{"formula": "Na2TaNbO6", "sg": "R3", "xc": "RPBE", "heat of formation [eV per atom]": -2.5}
{"formula": "CdCr2S4 thiospinel", "case": "spins ferromagnetic", "experiment": "CdCr2S4 (normal cubic spinel, Fd-3m): ordered moment 3 μB (single crystal, for Cr, 2 K, SQUID magnetometry)", "xc": "DFT (PBE)", "maximum atom-resolved spin moment [μB]": 2.748}
{"formula": "SnPbCd2Zn4Te8", "sg": "Pm", "case": "+2.4% biaxial strain in the (010) plane, other dimensions held", "xc": "HSE06@PBE", "computed electronic band gap [eV]": 1.4}
{"formula": "AuVOSe", "sg": "Pmm2, orthorhombic", "xc": "WC", "DOS near EF (about ±0.2 eV) [states/eV per atom]": 0.591, "Fermi-surface average of vF [10⁵ m/s]": 3.171, "spin polarization near the Fermi level [%]": 31.62, "maximum atom-resolved spin moment [μB]": 0.718}
{"formula": "Bi2RuFeO6", "sg": "R3, rhombohedral", "xc": "r2SCAN meta-GGA", "net magnetic moment μ [μB/atom]": 0.4}
{"formula": "Cd2HgZnS4", "sg": "P3m1", "case": "-1.6% biaxial strain in the (0001) plane", "xc": "TPSS", "mh* (harmonic average over directions) [mₑ]": 0.314}
{"formula": "MnSiN2", "sg": "Pna21, orthorhombic", "case": "-0.5% biaxial strain in the (010) plane", "xc": "r2SCAN meta-GGA", "computed minimum vertical band gap [eV]": 2.676}
{"formula": "SnSSe", "case": "free-standing 2D crystal, +2.4% biaxial strain in its plane", "xc": "r2SCAN meta-GGA", "energy difference ΔE with respect to the unstrained lattice [meV atom⁻¹]": 12.23, "avg. in-plane σ2D (tension > 0) [N/m]": 1.962}